Calculated properties

With HISS, we obtain for beta-As2Te3 in R-3m (-0.8% biaxial strain in the (0001) plane) a computed smallest direct gap of 0.678 eV. In experiments on unstrained As2Te3 (monoclinic, C2/m), the band gap is 1.0 eV (0 K).
Calculations on rhombohedral F6 Hf1 Hg1 in R-3, rhombohedral with DD-RSH-CAM yield a computed smallest direct gap of 10.65 eV.
With hybrid DFT (HSE06), we obtain for SiSe2 in I-42d (+1.2% biaxial strain in the (001) plane) a computed smallest direct gap of 3.566 eV.
Calculations on orthorhombic Cd1 Hg1 Se3 Zn1 in Pmm2, orthorhombic with DFT-PBEsol (remark: doubtful: the gap is so narrow that the bands may be crossed or inverted) yield a computed smallest direct gap of 0.052 eV.
Calculations on monoclinic Cd1 Ge1 S4 Sn1 Zn1 in Pm, monoclinic with DD-r²SCANH yield a computed smallest direct gap of 1.774 eV.
Calculations on monoclinic Br1 I2 Lu1 in P21/m, monoclinic (+1.5% equibiaxial strain in (010), other strain components zero) with HSE06+D3(BJ) yield a computed smallest direct gap of 3.425 eV, an energy relative to the unstrained structure of 1.348 meV/atom and an average in-plane normal stress (+ tensile, − compressive) of 0.391 GPa.
With PBEsol+D3(BJ), we obtain for rhombohedral C2 Ge1 Si1 in R3m, rhombohedral (+1% strain applied along the [0001] axis) a computed smallest direct gap of 1.990 eV.
Calculations on rhombohedral O6 Sb1 Y1 Zn2 in R3, rhombohedral with hybrid DFT (HSE06) yield a computed smallest direct gap of 4.275 eV.
Calculations on tetragonal Br1 Cl4 I1 Rb2 S1 in I4mm, tetragonal with DFT (r2SCAN) yield a computed smallest direct gap of 1.922 eV.
Calculations on orthorhombic Ga1 In1 Sb2 in Pmc21, orthorhombic with HSEsol yield a computed smallest direct gap of 0.309 eV. In the lab, Ga0.5In0.5Sb (alloy, F-43m) shows a band gap of 0.34 eV.
Calculations on tetragonal In1 N3 Sc1 Y1 in I4mm, tetragonal (+1.6% equibiaxial strain in (001), other strain components zero) with hybrid DFT (HSE06) yield a computed smallest direct gap of 1.801 eV.
Calculations on 2H-WSe2 in P63/mmc with DFT (LDA) yield a computed smallest direct gap of 1.613 eV. When WSe2 (P63/mmc) is measured, the smallest direct gap is 1.69 eV (0 K, reflectance of the A exciton).